{"formula": "TiZrSr2O6", "sg": "Fm-3m", "xc": "PBEsol+U", "mean atomic volume [Å3/atom]": 13.1}
{"formula": "RhCo", "sg": "Pnma", "case": "fixed CoNi cell", "xc": "PBEsol", "magnetization M [μB per atom]": 0.61}
{"formula": "SnIn2PbO6", "sg": "R-3", "case": "P = 6 GPa", "xc": "LDA", "m_e* [mₑ]": 0.28}
{"formula": "Nb3TaNa4N8", "sg": "P-4", "xc": "SevenNet-l3i5 (machine-learned potential)", "wavenumber of the lowest-lying optical phonon at the Brillouin zone centre (negative if imaginary) [cm^-1]": 83.25}
{"formula": "C5H5Br5", "sg": "P21/c", "case": "at 8 GPa", "xc": "r2SCAN+D3(BJ)", "longest C–X distance (X = first-shell neighbor) [Å]": 1.087, "ΔV/V [%]": -23.35}
{"formula": "Zn3Mg2S2Te3", "sg": "R3m", "xc": "PET-MAD-S 1.6 (machine-learned potential)", "remark": "without LO-TO splitting", "highest optical phonon frequency at Γ [cm^-1]": 333}
{"formula": "RuCoFeGe", "sg": "R3m", "xc": "PET-OMat-S (machine-learned potential)", "E − E(P3m1 order, 33% unlike pairs) [meV per atom]": 11.32}
{"formula": "GaInSc2N4", "sg": "Imm2", "xc": "r²SCAN", "energy per atom referenced to the Amm2 atomic arrangement [meV per atom]": -12.76}
{"formula": "Sc5RhCu4", "sg": "P4/mmm", "xc": "PET-OMAD-S (machine-learned potential)", "elastic stiffness coefficient c44 [GPa]": 55.79, "Poisson's ratio (Hill)": 0.313, "v_L (polycrystal) [km s⁻¹]": 5.130, "polycrystalline transverse sound velocity [km s⁻¹]": 2.678, "θ_D from the mean sound velocity [K]": 350.8}
{"formula": "Ni7Pt3Fe2", "sg": "C2/m", "xc": "optB86b-vdW", "magnetization M [μB per atom]": 0.94}
{"formula": "CoAlMoTi3", "sg": "Amm2", "xc": "PBEsol", "calculated band gap E_g [eV]": 0.00}
{"formula": "D024 Pt3Ti", "sg": "P6_3/mmc", "case": "under biaxial strain of +1% in the (0001) plane", "xc": "PBEsol", "mean atomic volume [Å3/atom]": 15.0, "expt.": "unstrained Pt3Ti (P-3m1): volume 14.61 Å³/atom (diffraction)"}